Calculated properties

Within PW91, the (100) facet of TiTaSi<sub>4</sub> [Pmma, orthorhombic] (5.3 Å thin film) is found to have a calculated band gap of 0.0 eV. Nb<sub>2</sub>AsP [Imm2, orthorhombic] was studied in PET-MAD-S 1.6 (machine-learned potential), where its atomic volume equals 17 Å^3/atom. The (100) facet of Ga<sub>2</sub>Ta<sub>3</sub> [P4/mbm, tetragonal] (3.4 Å thin film) was studied in GGA-PBEsol, where its mean distance to the closest neighbouring atom equals 2.686 Å, its slab thickness between the outermost nuclei equals 2.509 Å and its smallest interatomic separation equals 2.675 Å. BaMgC<sub>2</sub>O<sub>6</sub> [R-3m, rhombohedral] was studied in GGA-PBEsol, where its ΔH<sub>f</sub> equals -2.2 eV atom⁻¹. When it is measured, the formation enthalpy is -2351 kJ/mol (powder, 298.15 K, temperature dependence of the solubility product). Within GGA-PBE, Ag<sub>3</sub>In [Fmmm, orthorhombic] is found to have a DOS within ~0.4 eV of E<sub>F</sub> of 0.282 states/eV per atom. Within GGA-PBE, a neutral missing O atom (site 2 of 4) in Hf<sub>2</sub>ZrTiO<sub>8</sub> [Cmm2, orthorhombic] (24-atom supercell, elemental reference states) is found to have an energy of formation of 6.3 eV. Within GGA-PBEsol, the (001) facet of rock salt KCl [Fm-3m, cubic] (12.5 Å thin film) is found to have a calculated minimum vertical band gap of 5.029 eV. As measured, bulk KCl (rock-salt, Fm-3m) has a band gap of 8.5 eV (approximate). Within revPBE+D3(BJ), the (100) facet of CaC2-type LuC<sub>2</sub> (3.5 Å thin film) is found to have a calculated band gap of 0.0 eV. In the lab, bulk LuC2 (I4/mmm) shows a band gap of 0 eV (a metal, no gap). The (10-10) facet of wurtzite ZnSe (7.0 Å thin film) was studied in r²SCAN, where its calculated band gap equals 2.4 eV. Measurements on bulk ZnSe (wurtzite, P63mc) find a band gap of 2.83 eV (300 K, direct). Within GGA-PBE, vanadium at the Mo position (next to 8 Al and 4 Cu) in Mo<sub>2</sub>CuAl<sub>5</sub> [P4/mmm, tetragonal] (12.5% V-doped) is found to have a unit-cell parameter a of 3.772 Å, a lattice constant c of 8.288 Å, an average of the 12 shortest interatomic distances from the doping site of 2.686 Å and a ΔV<sub>atom</sub>/V<sub>atom</sub> of -0.318 %. Ge at the Pb position in SiPb [P6<sub>3</sub>mc, hexagonal] (1 out of 18) was studied in revTPSS, where its DOS within ~0.4 eV of E<sub>F</sub> equals 0.138 states/eV per atom. Within GGA-PBEsol, a neutral Mg antisite on the Cd site in Mg<sub>2</sub>CdZnO<sub>4</sub> [R-3m, rhombohedral] (simulation box of 32 atoms) is found to have a calculated maximum gap around the Fermi energy of 1.992 eV and a calculated E<sub>LUMO</sub> − E<sub>HOMO</sub> of 1.992 eV. Within GGA-PBEsol, In at the Ge position in FeSi-type CoGe (1 out of 16) is found to have an energy of substitution of 1.1 eV. The (10-11) facet of hexagonal GeSb<sub>2</sub>Te<sub>4</sub> [R-3m, rhombohedral] (7.5 Å thin film) was studied in r²SCAN (remark: doubtful), where its DOS within ~0.2 eV of E<sub>F</sub> equals 0.555 states/eV per atom. Hf substituting for Ti (next to 3 C and 3 N) in Ti3CN2 [P-3m1] (1 in 12) was studied in GGA-PBEsol, where its DOS within ~0.4 eV of E<sub>F</sub> equals 0.361 states/eV per atom. A sheet of InSbTeSe2 was studied in r²SCAN (remark: doubtful: it includes the strain energy of another functional's geometry), where its ΔE<sub>mix</sub> vs. isostructural 2D InSbSe<sub>3</sub> and 2D InSbTe<sub>3</sub> equals 2.885 meV per atom. Within GGA-PBEsol, Rb<sub>2</sub>Se<sub>3</sub> [Cmc2<sub>1</sub>, orthorhombic] is found to have an atomic volume of 32 Å^3/atom. When it is measured, the volume is 34.02 Å³/atom (diffraction). A neutral As antisite on the Ge site (site 1 of 2) in a sheet of GeAsSe (simulation box of 24 atoms) was studied in GGA-PBEsol, where its valence band maximum below the vacuum level equals 4.4 eV. Sb substituting for Ge in GeSi2C2Sn [P3m1] (1 in 9) was studied in rVV10, where its DOS within ~0.4 eV of E<sub>F</sub> equals 0.144 states/eV per atom. Within WC, wurtzite ZnS [P6<sub>3</sub>mc, hexagonal] is found to have a ΔH<sub>f</sub> of -0.8 eV atom⁻¹. Measurements on ZnS (phase not stated) find a formation enthalpy of -202.9 kJ/mol (298 K). Within MACE-MPA-0 (machine-learned potential), In<sub>5</sub>GaSb<sub>2</sub>As<sub>4</sub> [Pm, monoclinic] is found to have an aggregate shear-wave velocity V<sub>S</sub> of 1.913 km/s and a Debye temperature derived from elastic moduli of 203.5 K. Within GGA-PBEsol, the (001) facet of face-centered cubic Au (10.4 Å thin film) is found to have a work function φ of 5.2 eV. In experiments on it, the work function is 5.47 eV (fcc, single crystal, (001) face). Within PBE+rVV10L, a 2D sheet of TiSeTe [P3m1, trigonal] (3L) (remark: doubtful) is found to have a work function φ of 4.8 eV. CoAl<sub>5</sub> [P2/m, monoclinic] was studied in r²SCAN, where its DOS within ~0.4 eV of E<sub>F</sub> equals 0.374 states/eV per atom.